DFT results

We ran vdW-DF-cx on Mg2Y3Sn (P-3m1) and found that its density of states within about 0.2 eV of the Fermi level is 0.740 states/eV per atom.
We ran DFT-PBEsol on Ba2CuO2Cl2 (I4/mmm) (on the lattice of Sr2CuO2Cl2) and found that its density of states within about 0.2 eV of the Fermi level is 0.118 states/eV per atom.
When Li2MgSn (F-43m) is calculated with PBEsol+D3, the density of states within about 0.2 eV of the Fermi level is 0.088 states/eV per atom.
We ran LDA+SOC on CeGa (Cmcm) and found that its density of states within about 0.2 eV of the Fermi level is 4.173 states/eV per atom, its largest spin moment on one atom is 0.553 μB and its largest orbital moment on one atom, in size is 0.405 μB.
We ran BLYP on NaFeP (P4/nmm) (at 1.5 GPa) and found that its density of states within about 0.2 eV of the Fermi level is 0.385 states/eV per atom.
When Hf3Ga3Al2 (Pmmm) is calculated with DFT-PBEsol, the density of states within about 0.2 eV of the Fermi level is 0.471 states/eV per atom, the shear modulus (Hill average) is 69.96 GPa, the Young's modulus (Hill average) is 174.1 GPa, the Poisson's ratio (Hill average) is 0.244, the longitudinal speed of sound in a polycrystal is 4.651 km/s and the transverse speed of sound in a polycrystal is 2.706 km/s.
When TiMo3N4 (P2/m) is calculated with DFT-r2SCAN, the density of states within about 0.2 eV of the Fermi level is 0.440 states/eV per atom.
When L10 NiPt (P4/mmm) is calculated with DFT-PBEsol, the density of states within about 0.2 eV of the Fermi level is 1.583 states/eV per atom, the mean Fermi velocity is 3.063 10⁵ m/s, the spin polarisation near the Fermi level is -37.31 % and the largest spin moment on one atom is 0.633 μB. Experiment gives Ni0.5Pt0.5 (alloy, Fm-3m) an ordered moment of 0.28 μB (for Ni, magnetic diffuse neutron scattering).
When FePt3Cu2 (P4/mmm) is calculated with DFT-r2SCAN, the density of states within about 0.2 eV of the Fermi level is 0.417 states/eV per atom, the spin polarisation near the Fermi level is -43.52 % and the largest spin moment on one atom is 3.481 μB.
When NbSn2S3Se3 (R3) (at 6 GPa) is calculated with DFT (LDA) (remark: doubtful: the average over energy may be far from the value at the Fermi level itself, and can even change the other way), the density of states within about 0.2 eV of the Fermi level is 0.242 states/eV per atom.
When Ti3Sn2N5 (C2/m) (-2% biaxial strain in the (010) plane) is calculated with DFT-r2SCAN, the density of states within about 0.2 eV of the Fermi level is 0.428 states/eV per atom, the energy relative to the unstrained cell is 8.520 meV/atom and the mean in-plane stress, positive in tension is -5.761 GPa.
When Pd4AuCuSn2 (Pmmm) (-4.5% biaxial strain in the (001) plane) is calculated with r²SCAN+SOC, the density of states within about 0.2 eV of the Fermi level is 0.468 states/eV per atom, the energy relative to the unstrained cell is 40.88 meV/atom and the mean in-plane stress, positive in tension is -9.847 GPa.
We ran optB86b-vdW on Ag2Al3 (P-3m1) and found that its density of states within about 0.2 eV of the Fermi level is 0.327 states/eV per atom.
We ran LDA (VWN) on Pd4CuIn (F-43m) (on the lattice of Ni4CuIn) and found that its density of states within about 0.2 eV of the Fermi level is 0.401 states/eV per atom.
When VZnCd2In3 (C2/m) is calculated with DFT-HSE06, the density of states within about 0.2 eV of the Fermi level is 0.302 states/eV per atom.
When TaWMoS6 (Cm) is calculated with BEEF-vdW (remark: doubtful: the average over energy may be far from the value at the Fermi level itself, and can even change the other way), the density of states within about 0.2 eV of the Fermi level is 0.312 states/eV per atom.
We ran DFT-r2SCAN on TaMn2Ga (P4/mmm) and found that its density of states within about 0.2 eV of the Fermi level is 0.721 states/eV per atom, its mean Fermi velocity is 2.775 10⁵ m/s, its spin polarisation near the Fermi level is -11.67 % and its largest spin moment on one atom is 2.258 μB.
We ran DFT-PBEsol on Au2In2Sb (P3m1) (at 2 GPa) and found that its density of states within about 0.2 eV of the Fermi level is 0.393 states/eV per atom.
When Sr2PdCd (P4/mmm) is calculated with OFR2, the density of states within about 0.2 eV of the Fermi level is 0.583 states/eV per atom.
We ran LAK on Cr2Co (Fd-3m) (remark: doubtful: a missing or small moment may come from starting with too little spin, or none) and found that its density of states within about 0.2 eV of the Fermi level is 0.856 states/eV per atom.
When Nb3TiC2N2 (P3m1) is calculated with MS-B86bl, the density of states within about 0.2 eV of the Fermi level is 0.380 states/eV per atom.
We ran DFT-PBEsol on Au6CuAl2 (C2/m) (+1.2% biaxial strain in the (001) plane) and found that its density of states within about 0.2 eV of the Fermi level is 0.277 states/eV per atom, its energy relative to the unstrained cell is 1.436 meV/atom and its mean in-plane stress, positive in tension is 1.246 GPa.
When Cu2Ag (I4/mmm) (on the lattice of Pd2Ag) is calculated with DFT-PBEsol, the density of states within about 0.2 eV of the Fermi level is 0.335 states/eV per atom, the mean Fermi velocity is 9.553 10⁵ m/s, the shear modulus (Hill average) is 25.17 GPa, the Young's modulus (Hill average) is 66.38 GPa, the elastic constant C11 is 130.4 GPa and the elastic constant C12 is 26.58 GPa.
We ran DFT (LDA) on TaNbW6 (P4/mmm) (remark: doubtful: the k-mesh, or the interpolation on it, may be too coarse) and found that its density of states within about 0.2 eV of the Fermi level is 0.394 states/eV per atom.
When BaCaIrZn6 (P3m1) is calculated with DFT-r2SCAN, the density of states within about 0.2 eV of the Fermi level is 0.407 states/eV per atom.
When ZnSe (P63/mmc) is calculated with r²SCAN+D3(BJ), the density of states within about 0.2 eV of the Fermi level is 0.077 states/eV per atom and the energy relative to the R-3m structure is 147.0 meV/atom.
When CoNi2Cu2 (P-3m1) is calculated with DFT-r2SCAN, the density of states within about 0.2 eV of the Fermi level is 0.789 states/eV per atom, the spin polarisation near the Fermi level is -62.93 % and the largest spin moment on one atom is 1.953 μB.
When L10 NiFe (+2.25% shear strain between [001] and [100]) is calculated with DFT-PBEsol, the density of states within about 0.2 eV of the Fermi level is 0.646 states/eV per atom, the mean Fermi velocity is 4.507 10⁵ m/s, the spin polarisation near the Fermi level is -31.17 %, the largest spin moment on one atom is 2.532 μB, the energy relative to the unstrained cell is 2.501 meV/atom and the shear stress is 3.294 GPa. Experiment gives unstrained NiFe (alloy, Fm-3m) an ordered moment of 2.6 μB (for Fe, neutron diffuse scattering).
We ran rev-vdW-DF2 on La2SbBr2 (P-3m1) and found that its density of states within about 0.2 eV of the Fermi level is 0.429 states/eV per atom.
We ran vdW-DF on MnNiZn2 (I4/mmm) (at 3 GPa) and found that its density of states within about 0.2 eV of the Fermi level is 0.467 states/eV per atom, its mean Fermi velocity is 4.554 10⁵ m/s, its spin polarisation near the Fermi level is -38.27 % and its largest spin moment on one atom is 3.355 μB.
We ran DFT-r2SCAN on WMn2Ge (P4/mmm) (+2.25% biaxial strain in the (001) plane, other dimensions held) and found that its density of states within about 0.2 eV of the Fermi level is 0.320 states/eV per atom, its mean Fermi velocity is 3.962 10⁵ m/s, its energy relative to the unstrained cell is 22.51 meV/atom and its mean in-plane stress, positive in tension is 12.35 GPa.
We ran AM05 on MoAs2 (molybdenum diarsenide) (Cmc21) (+2% biaxial strain in the (001) plane) and found that its density of states within about 0.2 eV of the Fermi level is 0.222 states/eV per atom.